Simulation summary

GaSbAl2N2As2 [P3m1], 1 + 1 superlattice | MACE-MPA-0 (machine-learned potential) | C44 11.38 GPa
vanadium disulfide, two-dimensional (2D) nanosheet, bilayer, one layer rotated by 180°, S directly above V | r²SCAN | total magnetic moment per atom 0.3 μ_B/atom
antifluorite rubidium selenide | PBEsol | cell length a 7.956 Å | volumetric mass density 3.296 g/cm3 | mean distance to the closest neighbouring atom 3.445 Å | average distance between Rb and its 4 nearest neighbours 3.445 Å [measured: a = 8.01 Å (quoted from the D'Ans-Lax handbook), density = 3.22 g/cm³]
orthorhombic ordered ScTa₀.₅Nb₀.₅O₄ [Cmmm, no. 65], 2:2 superlattice | r²SCAN | direction-averaged hole mass mh (harmonic mean) 2.067 m_e
hexagonal V₄Ga₂PN [P-6m2, no. 187], 2:2 superlattice | PBEsol (remark: doubtful: it includes the strain energy of another functional's geometry) | E_form -0.6 eV/atom
BiInSeTe2, sheet, two layers, parallel, Te over Se | LDA (remark: doubtful) | VBM depth below vacuum 5.6 eV
WSSe, two-dimensional (2D) nanosheet, bilayer, 180° twist, S above a hollow site | r2SCAN+D3(BJ)+SOC (remark: doubtful) | EA 3.4 eV
orthorhombic TaVCN [Pmm2, no. 25], 2:2 superlattice | PET-OMat-S (machine-learned potential) | K0 309 GPa